CsMn(CN)3 (Fm-3m): calculated and measured properties

Volume. Calculations give 15.88 Å³/atom with r²SCAN. Measurements give 18.64 Å³/atom (293 K, diffraction).